crystal	symmetry	method	volume [Å³/atom]	measured
BGa2	C2/c, #15	DFT-r2SCAN	16	-
Cu3InZn3	P2_1/m, #11	DFT-r2SCAN	14	-
AlMg2NbO6	Pna2_1, #33	DFT-r2SCAN	11	-
MoNiO6Ti	Pbcn, #60	DFT-r2SCAN	10	-
NbPd2Se5Y	P-1, #2	r2SCAN+rVV10	22	-
GaSn5Sr	Cm, #8	DFT-r2SCAN	31	-
Bi2O6Pt	P321, #150	r2SCAN+rVV10	14	-
BaNi2O6Si	P-6m2, #187	r2SCAN+U	13	-
Ta3SiBi2	P1	r2SCAN+rVV10	23	-
Sb2Si2Te	P2/c, #13	r2SCAN+rVV10	27	-
FSbSr2	P2_1/c, #14	DFT-r2SCAN	30	-
RuO2 (ruthenium(IV) oxide)	Pbcn, #60	DFT-r2SCAN	10	RuO2 (P42/mnm): volume 10.45 Å³/atom (diffraction)
BaO5SnZr	R-3m, #166	DFT-r2SCAN	14	-
CdCr2Te2	P-4m2	DFT-r2SCAN	28	-
Fe4N	R-3m	DFT-r2SCAN	11	Fe4N (P-43m): volume 10.89 Å³/atom (diffraction)
TiIr2O6	P-421m	DFT-r2SCAN	11	-
As2FePdY	P3m1, #156	DFT-r2SCAN	19	-
YRu3P4	P-1	r2SCAN+rVV10	15	-
As5Cr3EuTi	P4/nmm, #129	DFT-r2SCAN	19	-
BiTiO3	P41212	r2SCAN+U+rVV10	13	-
Sb4Te3	R-3m, #166	r2SCAN+rVV10	33	-
Ag3As5Ru2	P2_1/c, #14	r2SCAN+rVV10	17	-
AsCsMn4Te3	Amm2, #38	r2SCAN+rVV10	33	-
BePtSe3	Cmcm, #63	r2SCAN+rVV10	22	-